Simulation summary

With LDA, we obtain for MgZnO2 in R-3m (remark: doubtful: it includes the strain energy of another functional's geometry) a heat of formation of -2.32 eV per atom. With WC, we obtain for ordered Mg0.5Zn0.5Se in Pmn21 a heat of formation of -0.93 eV per atom. Calculations on the tantalum tungsten titanium carbide Ta4WTi2C7 in Cm with WC yield an electronic density of states near the Fermi level (within about 0.4 eV) of 0.315 states/eV per atom. Calculations on ordered Sn0.25Ge0.25Si0.5O2 in Immm (uniaxially strained by -2% along [100]) with LAK yield a cell volume per atom of 9.3 Å3/atom. With PBEsol, we obtain for the tin oxide SnO2 in P42/nmc (using the ZrO2 cell parameters) (remark: doubtful) an average high-frequency dielectric constant of 5.575 and a zero-frequency electronic refractive index (directional average) of 2.361. Experimentally, unstrained SnO2 (P42/mnm) has a refractive index of 2.1. Experimentally, unstrained SnO2 (rutile, P42/mnm) has an electronic permittivity of 4 (directional average). Calculations on IrCu5Al6 intermetallic in Pmmm with r²SCAN yield a cell volume per atom of 13.0 Å3/atom. Calculations on Nb3MoSe8 in Pmm2 (+1.5% biaxial strain in the (010) plane) with rev-vdW-DF2 (remark: doubtful: the k-mesh, or the interpolation on it, may be too coarse) yield an electronic density of states near the Fermi level (within about 0.4 eV) of 0.631 states/eV per atom. With PBEsol, we obtain for HfCo2 intermetallic in Fd-3m ((001) plane strained biaxially by -0.5%) a density of 12.66 g/cm3, an average nearest-neighbour interatomic distance of 2.526 Å, a minimum first-shell distance around Co of 2.388 Å, a maximum distance from Co to its first-shell neighbors of 2.399 Å and an out-of-plane strain normal to (001) of 0.442 %. Calculations on hexagonal WC with PBE+SOC yield a cell volume per atom of 10.6 Å3/atom. In experiments on it, the volume is 10.38 Å³/atom (diffraction). With PBEsol, we obtain for the niobium tungsten molybdenum selenide NbWMo2Se8 in P3m1 (under 8 GPa) an electronic density of states near the Fermi level (within about 0.4 eV) of 0.215 states/eV per atom. Calculations on AlB3N4 in Imm2 with PBE yield a calculated electronic band gap of 2.34 eV. Calculations on the indium aluminum telluride InAlTe3 in Cm with rSCAN (remark: doubtful: it includes the strain energy of another functional's geometry) yield a heat of formation of -0.38 eV per atom. Calculations on BAs in P63/mmc (+3% biaxial strain in the (0001) plane, other dimensions held) with r²SCAN+rVV10 yield a lowest ω_opt(Γ) (< 0 if imaginary) of 27.09 cm-1. Calculations on Zn2As2O7 in C2/m with PBE yield a hole effective mass (harmonic mean over directions) of 1.681 m_e. Calculations on CuPt-type In0.5Ga0.5P with MACE-MPA-0 (machine-learned potential) yield a cell volume per atom of 23.9 Å3/atom. Calculations on Ag2In intermetallic in R-3m with RPBE yield a product of resistivity and electron mean free path in the ab plane of 8.025 10⁻¹⁶ Ω m² and a ρλ along the c-axis of 10.25 10⁻¹⁶ Ω m². With GFN1-xTB (tight binding), we obtain for Ge2SiC in P3m1 (+1.5% biaxial strain in the (0001) plane) an electronic density of states near the Fermi level (within about 0.2 eV) of 0.129 states/eV per atom, an E_strain of 4.135 meV per atom and a half-trace of the in-plane stress tensor (compression negative) of 2.410 GPa. Calculations on wurtzite ZnS with PBEsol yield a calculated minimum vertical band gap of 2.141 eV. When ZnS (P63mc) is measured, the band gap is 3.87 eV. With PBE, we obtain for the silver zinc tin telluride Ag2ZnSnTe4 in I-42m a heat of formation of -0.20 eV per atom. Calculations on Sn2GeSi2 in R3m (-1% biaxial strain in the (0001) plane) with LDA yield an electronic density of states near the Fermi level (within about 0.2 eV) of 0.028 states/eV per atom, an E_strain of 2.503 meV per atom and a half-trace of the in-plane stress tensor (compression negative) of -1.617 GPa. Calculations on the tantalum nitride Ta3N5 in Imm2 ((001) plane strained biaxially by -3%) with LDA yield a cell volume per atom of 10.7 Å3/atom. Experiment gives unstrained Ta3N5 (Cmcm) a volume of 12.73 Å³/atom (diffraction). Calculations on the hafnium niobium nitride HfNb2N3 in P-3m1 with optB88-vdW yield an electronic density of states near the Fermi level (within about 0.2 eV) of 0.437 states/eV per atom. Calculations on Heusler Rh2CuSn with r²SCAN yield an electronic density of states near the Fermi level (within about 0.2 eV) of 0.370 states/eV per atom and an average band velocity magnitude at EF of 5.534 10⁵ m/s. With LDA, we obtain for chalcopyrite ZnGeAs2 (uniaxially strained by +1% along [001]) a lowest ω_opt(Γ) (< 0 if imaginary) of 68.81 cm-1.